Measurements on BAs (F-43m) find a volume of 13.63 Å³/atom (diffraction). We ran r2SCAN meta-GGA on cubic boron arsenide and found that its volume is 14 Å³ per atom.
When trigonal BGaP<sub>2</sub> (space group P3m1, #156) (+2% biaxial strain in the (0001) plane) is calculated with DFT (PBEsol), the shear modulus (Hill average) is 76.55 GPa, the Young's modulus (Hill average) is 182.2 GPa, the elastic constant C11 is 191.5 GPa, the elastic constant C12 is 41.14 GPa and the elastic constant C13 is 34.40 GPa.
We ran DFT (PBEsol) on InI (space group Cmcm) (at 1 GPa) and found that its bulk modulus is 27 GPa.
When rhombohedral ordered Hg<sub>0.5</sub>Zn<sub>0.5</sub>S (space group R3m, #160) (on the lattice of CdZnS2) is calculated with HSE06@PBE, the theoretical smallest direct gap is 1.461 eV.
We ran DFT (PBEsol) on In2PAs (space group I-42d) and found that its lattice constant a is 5.984 Å, its lattice constant c is 11.96 Å, its density is 5.204 g/cm³ and its mean distance to the nearest neighbour is 2.572 Å.
We ran HSE06@PBE on tetragonal AgCl<sub>2</sub>Na (space group P4/mmm, #123) and found that its theoretical band gap is 2.8 eV.
When zircon-type lutetium orthovanadate (space group I4<sub>1</sub>/amd, #141) is calculated with DFT (PBEsol), the elastic constant C33 is 317.6 GPa, the elastic constant C44 is 46.51 GPa, the Poisson's ratio (Hill average) is 0.334, the longitudinal speed of sound in a polycrystal is 5.904 km/s, the transverse speed of sound in a polycrystal is 2.946 km/s and the elastic Debye temperature is 421.9 K.
As measured, SiO2 (amorphous) has an electron mass of 0.5 m_e (film, tunnelling effective mass, thermally grown thin oxide, Fowler-Nordheim tunnelling). We ran DFT-LDA on rutile-type silica and found that its mean electron effective mass is 0.45 electron masses.
When Ti2RuCu (space group P4mm) is calculated with DFT (PBEsol), the lattice constant a is 3.137 Å, the lattice constant c is 5.716 Å, the density is 7.684 g/cm³ and the mean distance to the nearest neighbour is 2.561 Å.
Measurements on CaMg2Sb2 (P-3m1) find a volume of 28.51 Å³/atom (diffraction). We ran DFT-LDA on CaMg2Sb2 (space group P-3m1) and found that its volume is 27 Å³ per atom.
We ran DFT (PBEsol) on B2 AlIr (space group Pm-3m, #221) (remark: doubtful) and found that its density of states within about 0.2 eV of the Fermi level is 0.268 states/eV per atom.
In experiments on FeS2 (pyrite, Pa-3) at ambient pressure, a = 5.4 Å and the density is 5 g/cm³. We ran DFT (PBEsol) on pyrite iron disulfide (at 5 GPa) and found that its lattice constant a is 5.283 Å, its density is 5.405 g/cm³, its mean distance to the nearest neighbour is 2.174 Å, its shortest distance from Fe to its first shell of neighbours is 2.202 Å, its longest distance from Fe to its first shell of neighbours is 2.202 Å and its change in volume is -2.548 %.
When LiI (Fm-3m) is measured, the band gap is 6.1 eV (rock salt, mostly low-temperature values). When LiI (space group Fm-3m) is calculated with PBE0@PBE, the theoretical smallest direct gap is 6.185 eV.
We ran DFT (PBEsol) on rhombohedral CHfMo (space group R3m, #160) and found that its density of states within about 0.2 eV of the Fermi level is 0.639 states/eV per atom, its mean Fermi velocity is 3.300 10⁵ m/s, its elastic constant C11 is 336.4 GPa, its elastic constant C12 is 114.4 GPa, its elastic constant C13 is 157.4 GPa and its elastic constant C33 is 322.9 GPa.
We ran DFT-LDA on CuAu-ordered In<sub>0.5</sub>Ga<sub>0.5</sub>Sb and found that its volume is 31 Å³ per atom.
When orthorhombic ordered In<sub>0.5</sub>Al<sub>0.5</sub>P<sub>0.5</sub>As<sub>0.5</sub> (space group Pmm2, #25) (-1% biaxial strain in the (001) plane) is calculated with PET-OMAD-S (machine-learned potential), the volume is 24 Å³ per atom.